First-principles data

Hf<sub>2</sub>Pt<sub>2</sub>GaSb in I-42d by revPBE0 => theoretical band gap 1.94 eV
Mg2CdTe3 in Cmc21 by hybrid DFT (HSE06) => ΔE<sub>f</sub> -0.88 eV/atom
TaTiWMo in F-43m by DFT (r2SCAN) (remark: without LO-TO splitting) => highest phonon wavenumber at q = 0 (without LO–TO splitting) 264 cm^-1
CaB<sub>2</sub>O<sub>4</sub> in Cccm by SevenNet-0 (machine-learned potential) => G<sub>VRH</sub> 61.19 GPa, modulus of elasticity (Hill average) 153.1 GPa, Voigt-Reuss-Hill Poisson ratio ν<sub>VRH</sub> 0.251, speed of sound (longitudinal, polycrystalline) 7.873 km s⁻¹, transverse sound velocity v<sub>t</sub> of the polycrystalline aggregate 4.542 km s⁻¹, Debye temperature from elastic constants 695.7 K
MgRu<sub>2</sub>Ge<sub>2</sub> in I4/mmm by DFT (PBEsol) => bulk resistivity at room temperature 25.7 micro-ohm cm
SnSSe in I4<sub>1</sub>md, ε_[110] = +0.5%, uniaxial by DFT (r2SCAN) => ΔE vs. the undeformed cell 0.094 meV atom⁻¹, axial stress under uniaxial loading (tensile positive) 0.239 GPa
LaTiO in P4/nmm by DFT (LDA) => magnetic moment 0.00 μ_B/atom
ilmenite CdSnO3 in R-3 by vdW-DF2 => cell volume per atom 14.3 Å^3/atom
Cs<sub>2</sub>TeN<sub>2</sub> in R-3m by DFT (LDA) => CBM effective mass 0.87 mₑ
Ba2Sr2AsSbCl2 in P2/m, no. 10 by r²SCAN+D3(BJ)-ATM => CBM effective mass 0.43 mₑ
Cs2N3Br in P4/mbm by optB88-vdW => CBM effective mass 0.92 mₑ
SrCuGe<sub>3</sub> in I4mm by HISS => bulk modulus B 69 GPa
matlockite-type BaHCl by DFT (r2SCAN) => highest Γ-point phonon frequency of the simulation cell 894.8 cm^-1
SrLaPt<sub>2</sub>Zn<sub>2</sub> in P-3m1 by PBEsol+SOC => theoretical band gap 0.00 eV
Hf<sub>2</sub>CP in P6<sub>3</sub>/mmc by r²SCAN-L => electronic density of states near the Fermi level (within about 0.2 eV) 0.376 states/eV per atom
Zn<sub>2</sub>Si<sub>2</sub>Bi<sub>3</sub>Sb in C2 by r²SCAN50+SOC => cell volume per atom 28.7 Å^3/atom
Pb2TeSe6 in C2/m by DFT (r2SCAN) => cell volume per atom 28.5 Å^3/atom
fluorite CeO<sub>2</sub> by optB86b-vdW+U => cell volume per atom 13.7 Å^3/atom; vs experimental value: volume = 13.18 Å³/atom (298 K, diffraction)
MoCo<sub>4</sub> in I4/m by DFT (PBEsol) (remark: without LO-TO splitting) => highest phonon wavenumber at q = 0 (without LO–TO splitting) 267 cm^-1
ordered ZrS<sub>0.5</sub>Se<sub>0.5</sub>Te in P3m1 by rev-vdW-DF2 (remark: without LO-TO splitting) => highest phonon wavenumber at q = 0 (without LO–TO splitting) 286 cm^-1
CdNiC<sub>2</sub>O<sub>6</sub> in R-3, (0001) in-plane biaxial strain of -1% by hybrid DFT (HSE06) => unit-cell edge length a 4.712 Å, cell length c 15.88 Å, mass density 4.749 g/cm³, average nearest-neighbour interatomic distance 1.459 Å, shortest C–neighbor distance in the first coordination shell 1.278 Å, longest C bond length in the first coordination shell 1.278 Å
ScAlWO6 in P-31c by MACE-MPA-0+D3(BJ) (machine-learned potential) => lowest Γ-point phonon frequency excluding acoustic modes (imaginary reported as negative) 49.18 cm^-1
YPdP in P6<sub>3</sub>/mmc by DFT (PBEsol) => ΔE<sub>f</sub> -1.33 eV/atom
RhPt<sub>5</sub> in Cmmm, (010) in-plane biaxial strain of +3% by DFT (PBEsol) => electronic density of states near the Fermi level (within about 0.2 eV) 1.868 states/eV per atom, ΔE vs. the undeformed cell 22.52 meV atom⁻¹, mean in-plane normal stress in the tension-positive convention 7.197 GPa
ordered MoS<sub>0.5</sub>SeTe<sub>0.5</sub> in P3m1 by rVV10 => cell volume per atom 21.5 Å^3/atom
InAlO<sub>3</sub> in R3m by DFT (PBEsol) => theoretical minimum direct band gap 2.458 eV
MnHfF<sub>6</sub> in Fm-3m by TPSS => ΔE<sub>f</sub> -3.31 eV/atom
TeS<sub>2</sub> in C2, (100) in-plane biaxial strain of +3.6% by GW (G0W0 from r²SCAN) => theoretical band gap 1.55 eV
FeNi<sub>2</sub>Te<sub>4</sub> in C2/m, (001) plane strained biaxially by +3%, remaining dimensions unchanged by DFT (LDA) => magnetic moment 0.23 μ_B/atom
CaAgPtGe<sub>2</sub> in I-4m2 by DFT (PBEsol) => cell volume per atom 19.2 Å^3/atom
ZrHfNiSi3 in Amm2 by DFT (r2SCAN) => cell volume per atom 16.2 Å^3/atom
BeZn2SeTeS in Cm by hybrid DFT (HSE06) => highest Γ-point phonon frequency of the simulation cell 537.3 cm^-1, E<sub>mix</sub> (ref. BeZn<sub>2</sub>SeTe<sub>2</sub> and BeZn<sub>2</sub>SeS<sub>2</sub>, both P3m1) 18.61 meV atom⁻¹